Computed values

TlCdAsSe3 (space group Pmn21) was studied in r2SCAN meta-GGA, where its shear modulus μ equals 8 GPa and its Young's modulus E equals 21 GPa.

NiZnSi (space group P4/nmm) was studied in r2SCAN meta-GGA, where its shear modulus μ equals 40 GPa and its Young's modulus E equals 108 GPa.

Within r2SCAN meta-GGA, TiGeAs (space group P4/nmm, No. 129) is found to have a shear modulus μ of 85 GPa and a Young's modulus E of 208 GPa.

Within r2SCAN meta-GGA, TiNaS2 (space group P63/mmc, No. 194) is found to have a shear modulus μ of 37 GPa and a Young's modulus E of 93 GPa.

TaNa2N2 (space group P-3m1, No. 164) was studied in DFT (PBEsol), where its shear modulus μ equals 35 GPa and its Young's modulus E equals 90 GPa.

Within r2SCAN+U, delafossite FeAgO2 (space group R-3m, No. 166) is found to have a shear modulus μ of 41 GPa and a Young's modulus E of 112 GPa.

PdMgF6 (space group R-3, No. 148) was studied in DFT-LDA, where its shear modulus μ equals 33 GPa and its Young's modulus E equals 79 GPa.

LSO (Lu2SiO5) was studied in r2SCAN meta-GGA, where its shear modulus μ equals 68 GPa and its Young's modulus E equals 169 GPa. Measurements on Lu2SiO5 (C2/c) find a shear modulus of 71 GPa (polycrystal, 295 K, impulse excitation) and a Young's modulus of 176 GPa (polycrystal, 295 K, impulse excitation).

SiC3 (space group F-43m, No. 216) was studied in r2SCAN meta-GGA, where its shear modulus μ equals 43 GPa and its Young's modulus E equals 118 GPa.

Within r2SCAN+U, alpha-NaFeO2 (space group R-3m) is found to have a shear modulus μ of 81 GPa and a Young's modulus E of 200 GPa.

Within r2SCAN meta-GGA, SnPtO4 (space group Cmmm, No. 65) is found to have a shear modulus μ of 74.9 GPa and a Young's modulus E of 203 GPa.

SrCN2 (space group Pnnm, No. 58) was studied in r2SCAN+rVV10, where its shear modulus μ equals 21.6 GPa and its Young's modulus E equals 58 GPa.